DFT results

2H-S₂Sn, +1% [11̄00] uniaxial strain, lateral dimensions fixed | PBE+D3(BJ) | average distance from each atom to its closest neighbor: 2.584 Å | shortest bond length from Sn to its first coordination sphere: 2.584 Å | maximum first-shell Sn–neighbour separation r_max: 2.596 Å
chalcopyrite AlCuS₂ (I4̄2d) | DFT-PBE | theoretical E_gap: 1.79 eV; vs experiment: band gap = 3.5 eV (chalcopyrite, direct)
Al₂AsInP₂ (Imm2) | PET-OMAD-S (machine-learned potential) | ΔHf: -0.41 eV atom⁻¹
MoS₉W₂ (Cmmm), pressure: 4 GPa | DFT (LDA) | density of states within about 0.4 eV of the Fermi energy: 0.598 states/eV per atom
N₂PbV (R3̄m) | DFT-PBE | V/N: 13.3 Å³/atom
FeMnPt₆ (P4/mmm) | DFT (LDA) | density of states within about 0.2 eV of the Fermi energy: 0.867 states/eV per atom | spin polarization near the Fermi level: -2.50 % | largest on-site spin moment: 3.553 μB
CdGa2S4 (Fd-3m) | optB88-vdW | harmonic average of the effective mass of holes over crystal directions: 0.744 m_0 | Voigt–Reuss–Hill shear modulus: 22.94 GPa | E_Hill: 62.27 GPa | C11: 82.92 GPa | C12: 67.46 GPa; vs experiment: CdGa2S4 (I-4): hole mass = 0.59 m_e (single crystal, 10 K, analysis of measured exciton spectra)
AlInO₅Zn₂ (P6₃/mmc) | SevenNet-l3i5 (machine-learned potential) | V/N: 11.8 Å³/atom
AlPAs2 (P-3m1), on the lattice of AlBAs2 | DFT (LDA) | density of states within about 0.2 eV of the Fermi energy: 0.417 states/eV per atom
W6Mo (Fmmm), -1% biaxial strain in the (010) plane | DFT-r2SCAN | density of states within about 0.2 eV of the Fermi energy: 0.431 states/eV per atom | E(ε) − E(0): 5.748 meV atom⁻¹ | mean biaxial stress (tension positive): -5.945 GPa
BiSSbTe₂ (R3m) | DFT (LDA) (remark: doubtful: the gap is so narrow that the bands may be inverted) | harmonic average of the effective mass of holes over crystal directions: 0.073 m_0
AlO₃V (R32) | SCAN (remark: doubtful: it includes the strain energy of another functional's geometry) | ΔHf: -3.01 eV atom⁻¹
Au₂CsSc₃Te₆ (C2/m), uniaxial strain ε = -0.75% along [010] | DFT (LDA) | a: 17.30 Å | unit-cell edge length b: 4.115 Å | unit cell dimension c: 10.35 Å | crystal density: 6.883 g/cm³ | average distance from each atom to its closest neighbor: 2.853 Å | shortest bond length from Sc to its first coordination sphere: 2.810 Å
Hf₆NiSb₂ (P6̄2m), -1% biaxial strain parallel to (0001) | rSCAN | density of states within about 0.2 eV of the Fermi energy: 0.563 states/eV per atom
Si₄TiZr (F222), sheared by +4.5% between the [100] and [010] axes | DFT-PBEsol | density of states within about 0.2 eV of the Fermi energy: 0.354 states/eV per atom | E(ε) − E(0): 9.933 meV atom⁻¹ | shear component of the stress tensor: 4.675 GPa
Hg₂La (P6/mmm), -1% biaxial strain parallel to (0001) | DFT-PBE | softest optical mode frequency at q = 0 (negative if unstable): 41.48 cm^-1
C₃Si₂Sn (I4̄m2), +2.4% biaxial strain parallel to (001) | DFT-PBEsol | V/N: 12.4 Å³/atom
GeO₄Si (P321) | revPBE+D3(BJ) | theoretical E_gap: 3.75 eV
zincblende CSi | DFT (LDA) | V/N: 10.1 Å³/atom; vs experiment: volume = 10.35 Å³/atom (diffraction)
Ga2InN2Sb (P3m1) | LAK (remark: doubtful: it includes the strain energy of another functional's geometry) | ΔHf: -0.07 eV atom⁻¹
FeNi (R-3m) | PW91 | density of states within about 0.2 eV of the Fermi energy: 0.885 states/eV per atom | mean Fermi speed: 3.547 10⁵ m/s | spin polarization near the Fermi level: -47.65 % | largest on-site spin moment: 2.469 μB; vs experiment: Fe0.5Ni0.5 (alloy, Fm-3m): ordered moment = 2.6 μB (for Fe, neutron diffraction and magnetometry)
CdHgTe₃Zn (P3m1) | PBE+D3(BJ) (remark: without LO-TO splitting) | top zone-centre optical mode: 184 cm^-1
zincblende SiSn | DFT-r2SCAN | theoretical E_gap: 0.78 eV
CrO₃V (R3c) | DFT-r2SCAN | theoretical E_gap: 0.43 eV
BiSbSeTe2, sheet, +3% uniaxial strain in its plane, at right angles to a shortest lattice vector | GLLB-SC | theoretical min. direct gap: 1.316 eV
HgSe₂Zn (P3m1) | r²SCAN+D3(BJ) (remark: doubtful: it includes the strain energy of another functional's geometry) | ΔHf: -0.51 eV atom⁻¹
O₅Ta₂ (Cmmm), uniaxial strain ε = -2% along [010] | DFT-PBE | maximum first-shell O–neighbour separation r_max: 2.184 Å | mean strain normal to the load axis: 0.565 %
CoF₅PdRb (Imma) | DFT-r2SCAN | largest on-site spin moment: 2.620 μB
Mo₄Nb (Fmmm) | WC | V/N: 15.9 Å³/atom
FeMnNi₉Pt (P3m1) | DFT-PBEsol | V/N: 11.1 Å³/atom
wurtzite GaP, -1.5% biaxial (0001) strain at constant perpendicular cell length | TASK | CBM effective mass: 0.33 m_0; vs experiment: GaP (F-43m): electron mass = 0.25 m_e (n-type, cyclotron mass, B along [100], pulsed-field cyclotron resonance)
Ge₇Si (P4̄3m), -0.8% biaxial strain parallel to (111) | DFT-PBEsol | softest optical mode frequency at q = 0 (negative if unstable): 68.28 cm^-1